First-principles data

MnCo5Ga6 (Cmmm); optPBE-vdW; mean density of states in a window of roughly ±0.4 eV centred on EF 0.616 states/eV per atom; electron spin polarization in an energy window around EF -29.04 %; largest local spin magnetic moment μ_spin 1.492 Bohr magnetons
Ni8SbP2 (C2/m, monoclinic); DFT-LDA (remark: doubtful: it includes the strain energy of another functional's geometry); ΔEf -0.41 eV per atom
Cs2CuMnI5Cl (Fmm2, orthorhombic), spins parallel; BEEF-vdW; net spin moment 0.40 Bohr magnetons per atom
NbIr (P4/mmm, tetragonal), -2% uniaxial strain along [001]; GGA-PBEsol; volume per atom 15.4 Å^3/atom; vs observed: unstrained NbIr (P4/mmm): volume 15.65 Å³/atom (diffraction)
CaTlO3 (Pm-3m, cubic); RPA@r2SCAN; ΔEf -1.15 eV per atom
BaCa2Zn11 (Immm, orthorhombic); r²SCAN; a 4.456 Å; length of lattice vector b 8.873 Å; unit cell dimension c 13.40 Å; density 5.872 g/cm3; nearest-neighbor distance averaged over all atoms 2.707 Å; minimum first-shell distance around Zn 2.561 Å
LaAsO4 (I41/amd, tetragonal); GGA-PBEsol; single-crystal elastic constant C33 263.5 GPa; single-crystal elastic constant C44 40.01 GPa; Poisson's ratio (Voigt–Reuss–Hill average) 0.359; longitudinal acoustic velocity (polycrystalline average) 5.656 km s⁻¹; transverse wave speed cT in a polycrystalline solid 2.653 km s⁻¹; Debye characteristic temperature from elastic data 361.6 K
AuF3 (C2/m, monoclinic); rev-vdW-DF2 (remark: doubtful: it relaxed to a cell whose proportions differ from the given one's by over 8%); volume per atom 15.8 Å^3/atom
LaMoO4 (I41/amd, tetragonal), on the lattice of GdMoO4; GGA-PBEsol; nearest-neighbor distance averaged over all atoms 1.893 Å; mean bond length between the La site and its 8 nearest neighbours 2.413 Å
Pb2VO4 (I4/mmm, tetragonal); r²SCAN; mean density of states in a window of roughly ±0.2 eV centred on EF 0.244 states/eV per atom; electron spin polarization in an energy window around EF 99.96 %; largest local spin magnetic moment μ_spin 1.066 Bohr magnetons
Zr8In4Cd3Ga (I4/mmm, tetragonal); rMS-RPBEl; calculated E_gap 0.00 eV
Fe2PdAl2B2 (Cmmm, orthorhombic), -0.8% biaxial strain in the (001) plane; PBEsol+DMFT; calculated E_gap 0.00 eV
CaWS4 (P2/c, monoclinic); GGA-PBEsol; volume per atom 21.2 Å^3/atom
YAB (YAl3B4O12) (R32), at 4 GPa; HSE12s; calculated E_gap 7.84 eV; vs observed: YAl3B4O12 (R32) at ambient pressure: optical gap 7.5 eV (ultraviolet transmission cutoff)
YTiPt2 (P4/mmm); PBEsol+DMFT; largest long-lived d-shell local moment in the paramagnetic state 0.100 Bohr magnetons; largest instantaneous d-shell magnetic moment 1.570 Bohr magnetons; quasiparticle mass enhancement factor m*/mb 1.071
HgAlInS2Te2 (C2, monoclinic); r²SCAN; mean bond length between the Hg site and its 4 nearest neighbours 2.735 Å
As8Te3 (R-3m, rhombohedral), at 0.5 GPa; rev-vdW-DF2; calculated E_gap 0.00 eV
TiTa2Fe3 (P4/mmm, tetragonal); GGA-PBEsol; ΔEf -0.27 eV per atom
Rh7Al (Fm-3m, cubic), -2.25% biaxial strain in the (001) plane; GGA-PBEsol; mean density of states in a window of roughly ±0.2 eV centred on EF 0.952 states/eV per atom; strain energy 19.85 meV/atom; average in-plane stress (tensile positive) -10.55 GPa
SrPd2AsP3 (Imm2), +0.8% biaxial strain in the (010) plane; r2SCAN+SOC; volume per atom 20.5 Å^3/atom
Ru3Pt5 (Cmmm); PET-OMat-S (machine-learned potential) (remark: without LO-TO splitting); highest optical phonon frequency at Γ 194 cm⁻¹
XeBr4 (I4/m, tetragonal), at 4 GPa; HSE06+D3(BJ); volume per atom 30.0 Å^3/atom
Y6WO12 (R-3, rhombohedral), -1% uniaxial strain along [0001]; HSE; calculated direct band gap 4.712 eV; strain energy 1.040 meV/atom; uniaxial stress σ (positive in tension) -2.311 GPa
rock-salt SnTe, -0.8% uniaxial strain along [001]; AM05; strain energy 0.821 meV/atom; uniaxial stress σ (positive in tension) -1.084 GPa